[GGA-PBEsol] WSe2, sheet: cell length a = 3.268 Å, average nearest-neighbor distance ⟨d_NN⟩ = 2.523 Å, thickness d from the bottommost to the topmost atom = 3.350 Å, average distance between W and its 6 nearest neighbours = 2.523 Å
[r2SCAN+rVV10] TiOBr in Pmmn, Te substituting for Br, 25% Te: cell length a = 3.425 Å, lattice constant b = 3.884 Å, length of lattice vector c = 8.522 Å, average of the 2 shortest interatomic distances from the doping site = 2.604 Å, relative change in volume per atom = 5.774 %
[GGA-PBEsol] ordered W0.75Mo0.25O3 in P4mm, vanadium atom occupying a W lattice site (site 3 of 3), 1/6 substitution: cell length a = 5.297 Å, length of lattice vector c = 7.884 Å, average of the 5 shortest interatomic distances from the doping site = 1.835 Å, relative change in volume per atom = -0.793 %
[GGA-PBEsol] ordered Hg0.5Zn0.5S0.75Se0.25 in P3m1, Sb atom occupying a S lattice site (next to 1 Hg and 3 Zn), 1/12 substitution: cell length a = 4.011 Å, length of lattice vector c = 13.46 Å, average of the 4 shortest interatomic distances from the doping site = 2.573 Å, relative change in volume per atom = 1.806 %
[GGA-PBEsol] TiOTe in P3m1: cell length a = 3.295 Å, length of lattice vector c = 5.940 Å
[r²SCAN] nisbite (NiSb2): cell length a = 5.210 Å, lattice constant b = 6.310 Å, length of lattice vector c = 3.857 Å, calculated density = 7.916 g/cm³, average nearest-neighbor distance ⟨d_NN⟩ = 2.539 Å, shortest interatomic distance = 2.539 Å [experiment: a = 5.184, b = 6.318, c = 3.481 Å (diffraction, on the paper's own axes), density 8.01 g/cm³ (marcasite, 298 K)]
[r²SCAN] C15 ScAl2 in Fd-3m, Zr atom occupying a Sc lattice site, 1/8 substitution: cell length a = 7.547 Å, average of the 16 shortest interatomic distances from the doping site = 3.153 Å, relative change in volume per atom = -0.384 %
[r²SCAN] ordered Sb2Se1.5Te1.5, Cl atom occupying a Se lattice site (6-fold site) in a sheet, 1/6 substitution: cell length a = 4.241 Å, lattice constant b = 7.117 Å, thickness d from the bottommost to the topmost atom = 7.605 Å, average of the 6 shortest interatomic distances from the doping site = 3.146 Å, per-atom area change ΔA/A_0 = 1.216 %
[PBE+D3(BJ)] SnPt3S6Se2 in P3m1, Sb atom occupying a Se lattice site (site 2 of 2), 1/6 substitution: cell length a = 3.666 Å, length of lattice vector c = 19.91 Å, average of the 3 shortest interatomic distances from the doping site = 2.600 Å, relative change in volume per atom = 0.202 %
[GGA-PBEsol] Ba2FeNbO6 in P4/mmm, F atom occupying an O lattice site (next to 2 Fe), 8.33% F doping (remark: not the ground state): cell length a = 4.024 Å, length of lattice vector c = 8.156 Å, average of the 2 shortest interatomic distances from the doping site = 2.165 Å, relative change in volume per atom = 1.309 %
[GGA-PBEsol] Pt2GeSi in P21/m: cell length a = 5.650 Å, lattice constant b = 3.638 Å, length of lattice vector c = 6.035 Å, calculated density = 13.14 g/cm³, average nearest-neighbor distance ⟨d_NN⟩ = 2.439 Å, conventional-cell β = 90.30 deg
[GGA-PBEsol] RuO2 in P42/mnm: cell length a = 4.466 Å, length of lattice vector c = 3.094 Å, calculated density = 7.160 g/cm³, average nearest-neighbor distance ⟨d_NN⟩ = 1.933 Å, shortest interatomic distance = 1.933 Å [experiment: a = 4.491, c = 3.106 Å (tetragonal), density 6.97 g/cm³ (rutile)]
[GGA-PBEsol] hexagonal ReB2, C atom occupying a B lattice site, 1/16 substitution: cell length a = 2.889 Å, length of lattice vector c = 7.450 Å, average of the 3 shortest interatomic distances from the doping site = 1.783 Å, relative change in volume per atom = -0.620 %
[GGA-PBE] MgGeO3 in R32: cell length a = 5.061 Å, length of lattice vector c = 13.51 Å, calculated density = 4.817 g/cm³, average nearest-neighbor distance ⟨d_NN⟩ = 1.953 Å, average distance between Ge and its 6 nearest neighbours = 1.948 Å [experiment: MgGeO3 (ilmenite, R-3): density 4.97 g/cm³]
[GGA-PBEsol] 4H-Ag, Au on a lattice site (site 2 of 2), 6.25% Au doping: cell length a = 2.868 Å, length of lattice vector c = 9.367 Å, average of the 12 shortest interatomic distances from the doping site = 2.869 Å, relative change in volume per atom = 0.064 %
[GGA-PBEsol] VFeBi in F-43m: cell length a = 5.857 Å
[GGA-PBEsol] Zn5S4Se in R3m: cell length a = 3.825 Å, length of lattice vector c = 46.99 Å
[GGA-PBEsol] orthorhombic PtSi, Al atom occupying a Si lattice site, 12.5% Al doping: cell length a = 5.562 Å, lattice constant b = 3.606 Å, length of lattice vector c = 5.954 Å, average of the 8 shortest interatomic distances from the doping site = 2.633 Å, relative change in volume per atom = 0.224 %
[r²SCAN] CuMg in Pm-3m: cell length a = 3.117 Å
[GGA-PBEsol] hexagonal Na3Sb in P63/mmc, Mg atom occupying a Na lattice site (11-fold site), 1/18 substitution: cell length a = 5.302 Å, average of the 11 shortest interatomic distances from the doping site = 3.327 Å, relative change in volume per atom = -0.421 %
[GGA-PBEsol] LaAu in Cmcm, Y atom occupying a La lattice site, 12.5% Y-doped, under -0.5% (001) epitaxial strain: cell length a = 3.912 Å, lattice constant b = 11.31 Å, length of lattice vector c = 4.728 Å, average of the 7 shortest interatomic distances from the doping site = 3.074 Å, relative change in volume per atom = -1.325 %
[GGA-PBEsol] Ta3B4 in Immm: cell length a = 3.126 Å, lattice constant b = 3.272 Å, length of lattice vector c = 13.98 Å, calculated density = 13.61 g/cm³, average nearest-neighbor distance ⟨d_NN⟩ = 2.059 Å, shortest interatomic distance = 1.798 Å [experiment: a = 3.133 Å (on the paper's own axes), density 13.6 g/cm³ (δ, orthorhombic, theoretical density)]
[GGA-PBE] MgTe in Cmc21, at a (10-10) biaxial strain of +1.5%: cell length a = 4.676 Å, lattice constant b = 7.865 Å, length of lattice vector c = 7.611 Å
[GGA-PBEsol] Ge2STe in Cm: cell length a = 7.202 Å, lattice constant b = 3.971 Å, length of lattice vector c = 6.838 Å